Simulation summary

Crystal & Space group & Case & Method & Remark & Result & experiment \\
\hline
ordered YAs₀.₅P₀.₅ & No. 123 & - & sX-LDA & - & average DOS within approximately ±0.2 eV of the Fermi level 0.067 states/eV per atom & - \\
C₂H₆Cl₂SO & No. 4 & - & rVV10 & - & volume 12.6 Å³/atom & - \\
BI₃ & No. 176 & at 6 GPa & rev-vdW-DF2 & - & average electron effective mass 0.69 m0 & - \\
Au₄Ga₃Bi₃ & No. 156 & +1% biaxial strain in the (0001) plane & MACE-MPA-0 (machine-learned potential) & - & volume 24.3 Å³/atom & - \\
gamma-TeO₂ & - & - & rVV10 & doubtful: it relaxed to a cell whose proportions differ from the given one's by over 8% & volume 15.6 Å³/atom & volume = 15.23 Å³/atom (diffraction) \\
TiZrSnSe₆ & No. 149 & - & r2SCAN+rVV10 & - & volume 25.1 Å³/atom & - \\
LaPdZn & No. 62 & - & HSE12s & - & theoretical bandgap 0.00 eV & - \\
SbAs₅S₃Se₆ & No. 8 & +3% uniaxial strain along [100] & HSEsol & - & theoretical bandgap 0.90 eV & - \\
ScB₁₂ & No. 225 & - & HISS & - & volume 7.6 Å³/atom & volume = 7.80 Å³/atom (diffraction) \\
In₂B₄PSb₅ & No. 8 & - & PBEsol & - & formation energy per atom 0.36 eV per atom & - \\
NaCdPbSb & No. 216 & - & vdW-DF3-opt2 & without LO-TO splitting & ω_max(Γ) 132 cm-1 & - \\
Li₂ZnGeS₄ & No. 31 & - & HSE06 & - & ρ_calc 2.908 g cm⁻³; mean NN distance 2.272 Å; lattice parameter a 7.462 Å; cell length b 6.849 Å; c-axis length 6.261 Å; mean Li-site bond distance (CN = 4) 2.417 Å & Li2ZnGeS4 (α, orthorhombic): density = 2.922 g/cm³ (X-ray density) \\
HfNb₃Mo₂Ge₄ & No. 38 & - & r2SCAN+rVV10 & doubtful: it includes the strain energy of another functional's geometry & formation energy per atom -0.41 eV per atom & - \\
ordered Mg₀.₃₇₅Cd₀.₂₅Zn₀.₃₇₅Se & No. 8 & at 12 GPa & PBEsol & - & volume 21.5 Å³/atom & - \\
MnIrCoPb & No. 216 & - & TPSS & - & average DOS within approximately ±0.2 eV of the Fermi level 0.315 states/eV per atom; Fermi velocity averaged over the Fermi surface 5.879 10⁵ m/s; spin polarization around the Fermi energy 66.17 %; largest local spin magnetic moment μ_spin 3.481 μB & - \\
BF₂ & No. 14 & - & HSE06+D3 & - & theoretical minimum direct band gap 6.853 eV & - \\